OZn2Zr3 (P4132), (001)-oriented surface, 3.6 Å thick layer
functional: DFT (r2SCAN)
electron work function: 3.35 eV

Cu3Nb2O8 (P-1)
functional: AM05
remark: not the ground state
computed E_g: 0.00 eV
lab value: Cu3Nb2O8 (P-1): band gap 2.5 eV (film, 145 nm, 295 K, UV-vis absorption edge)

O4TaW (Pmn21), (100)-oriented surface, 5.5 Å thick layer
functional: DFT (PBEsol)
computed E_g: 0.38 eV

Cd3Se7Zn4 (R3)
functional: LC-ωPBE
computed largest eigenvalue gap in the neighborhood of the Fermi level: 6.399 eV
computed HOMO-LUMO gap: 6.399 eV

aluminium diboride (AlB2) (P-3m1), Nb atom occupying an Al lattice site (Nb_Al), substituted fraction x = 1/18
functional: hybrid DFT (HSE06)
substitution energy: -1.98 eV

VW (Pm-3m), Ti substituting for V, 1 in 16
functional: DFT (PBEsol)
N(E) within ~0.4 eV of E_F: 0.928 states/eV per atom

AgCl6CrTl2 (C2/m)
functional: HISS
net magnetization: 0.30 μ_B/atom

NNiSiSr (P4/nmm)
functional: DFT (PBEsol)
remark: without LO-TO splitting
highest-frequency Γ mode without LO–TO splitting: 914 cm^-1